With DFT (r2SCAN), we obtain for TiFe2Ga (Fm-3m) (+1.5% biaxial strain in the (001) plane, other dimensions held) (remark: doubtful) a nearest-neighbor distance averaged over all atoms of 2.531 angstrom, a shortest Ti nearest-neighbour distance of 2.531 angstrom and a distance from Ti to its farthest first-shell neighbor of 2.531 angstrom. With DFT (PBEsol), we obtain for orthorhombic ScNi2Ga (Cmcm, No. 63) an average DOS within approximately ±0.2 eV of the Fermi level of 0.568 states/eV per atom. With DFT (r2SCAN), we obtain for monoclinic Ag3Al5 (Cm, No. 8) (+1% biaxial strain in the (001) plane) an average DOS within approximately ±0.2 eV of the Fermi level of 0.253 states/eV per atom, an E_strain of 1.647 meV atom⁻¹ and a mean in-plane stress (negative in compression) of 1.631 GPa. Calculations on tetragonal Zn2GePbP4 (I-4, No. 82) with hybrid DFT (HSE06) yield a theoretical bandgap of 1.09 eV. Calculations on trigonal Na2LiTiCl6 (P-3m1, No. 164) with PBEsol+DMFT yield a largest paramagnetic-state d-shell local moment at long times of 0.992 Bohr magnetons and a maximum short-time (τ = 0) d-shell moment of 1.390 Bohr magnetons. Calculations on monoclinic C3H5AuClN (P21/m, No. 11) with MACE-MPA-0+D3(BJ) (machine-learned potential) (remark: doubtful: it relaxed to a cell whose proportions differ from the given one's by over 8%; without LO-TO splitting) yield a highest phonon wavenumber at q = 0 (without LO–TO splitting) of 3080 cm^-1. With N12, we obtain for orthorhombic MgSn3Se3Te (Pmm2, No. 25) a reflectivity at 589 nm of 56.53 %, a real refractive index (589 nm) of 4.663, an extinction coefficient k at 589 nm of 3.292, a real refractive index (193 nm) of 1.436 and an extinction coefficient k at 193 nm of 1.890. Calculations on VIr2Zn (P4/mmm) with MACE-MPA-0 (machine-learned potential) yield a G_H of 91.83 GPa, an E_Hill of 242.3 GPa, a c11 of 401.4 GPa, a c12 of 116.8 GPa, a c13 of 192.8 GPa and a c33 of 239.3 GPa. With PET-OMat-S (machine-learned potential), we obtain for monoclinic ZrTaSn2Te8 (P2/m, No. 10) (remark: doubtful: it includes the strain energy of another functional's geometry) a formation energy per atom of -0.35 eV/atom. Calculations on orthorhombic zirconium trisulfide (ZrS3) (Cmcm, No. 63) with TPSS yield a directionally averaged hole effective mass (harmonic mean) of 1.019 mₑ. In the lab, ZrS3 (P21/m) shows a hole mass of 0.87 m_e (along b, nano-ARPES). With DFT-LDA, we obtain for tetragonal Cs2RbNbOF5 (I4mm, No. 107) (+2% biaxial strain in the (100) plane) a theoretical bandgap of 0.00 eV. Calculations on MnFe3B4 (Pmm2) with DFT (PBEsol) yield a G_H of 169.5 GPa, an E_Hill of 427.6 GPa, an isotropic Poisson ratio (VRH) of 0.262, a polycrystalline longitudinal sound velocity of 8.624 km/s, a v_t (polycrystal) of 4.900 km/s and a Debye temperature from elastic wave velocities of 817.3 K. Calculations on trigonal CoNiV2Sb4 (P312, No. 149) with DFT (r2SCAN) yield a magnetic moment of 0.71 μB per atom. With DFT (r2SCAN), we obtain for orthorhombic TiRuAs2O8 (Amm2, No. 38) a formation energy per atom of -1.44 eV/atom. With r2SCAN+SOC, we obtain for cubic ZrCo7 (Fm-3m, No. 225) an average DOS within approximately ±0.2 eV of the Fermi level of 0.477 states/eV per atom, a maximum local spin moment of 2.012 Bohr magnetons and a highest atom-resolved orbital moment m_L in absolute value of 0.075 Bohr magnetons. With HLE17, we obtain for ZnInGaSe3Te (P1) (-1.2% uniaxial strain along [100]) a theoretical bandgap of 1.58 eV.